Calculated properties

[DFT-LDA] monoclinic MoNbCN (space group #11): DOS near E_F (about ±0.2 eV) = 0.430 states/eV per atom
[DFT (PBEsol)] monoclinic Tl4InBr3I2 (space group #12): polycrystalline transverse sound velocity = 0.953 km/s, Debye temperature Θ_D from the average sound velocity = 95.45 K
[r2SCAN meta-GGA] Ca2InSbO6 (space group C2/m), +0.8% biaxial strain in the (100) plane: cell length a = 9.682 Å, lattice parameter b = 5.694 Å, c = 5.667 Å, density = 5.370 g/cm^3, mean nearest-neighbour (NN) spacing = 2.072 Å, shortest center-to-vertex distance in the O coordination polyhedron = 1.987 Å
[DFT-LDA] rhombohedral Hf2GaN (space group #160), at 7.5 GPa: DOS near E_F (about ±0.2 eV) = 0.343 states/eV per atom, average band velocity magnitude at E_F = 5.059 10⁵ m/s
[HSE06+D3(BJ)] trigonal WVSe3Te (space group #156), in the WMoSe3Te lattice: DOS near E_F (about ±0.4 eV) = 0.109 states/eV per atom, spin polarization P close to the Fermi level = -39.40 %, maximum local spin moment = 1.224 Bohr magnetons
[HSE06+D3] monoclinic AuAsS2 (space group #6), in the AuPS2 lattice: computed bandgap energy = 1.1 eV
[MS-PBEl] rhombohedral ordered In1.5Al0.5Te3 (space group #146): heat of formation = -0.3 eV atom⁻¹
[DFT (PBEsol)] monoclinic In2AlP2N (space group #8): Debye temperature Θ_D from the average sound velocity = 367.2 K
[MS2] cubic MgTiIrZn (space group #216): DOS near E_F (about ±0.2 eV) = 0.690 states/eV per atom, average band velocity magnitude at E_F = 3.532 10⁵ m/s
[r2SCAN meta-GGA] YAuSSe (space group Cmm2): m_h* (harmonic average over directions) = 0.644 m₀
[DFT (PBEsol)] orthorhombic MgSnPAs (space group #24): effective mass of electrons = 0.09 m₀
[r2SCAN meta-GGA] tetragonal Mo2IrSi3 (space group #123), +1% (110) biaxial strain: mean atomic volume = 14 Å3/atom
[HSE06 hybrid DFT] trigonal Ga3AlN2As2 (space group #156): mean atomic volume = 16 Å3/atom
[HSE06 hybrid DFT] tetragonal VAu (space group #123): mean atomic volume = 15 Å3/atom
[TPSS] hexagonal MgGa (space group #187): DOS near E_F (about ±0.2 eV) = 0.372 states/eV per atom, average band velocity magnitude at E_F = 12.18 10⁵ m/s
[PET-OMat-S (machine-learned potential)] L10 VPt, -2% (001) biaxial strain: mean atomic volume = 14 Å3/atom [experiment: unstrained VPt (P4/mmm): volume = 14.08 Å³/atom (diffraction)]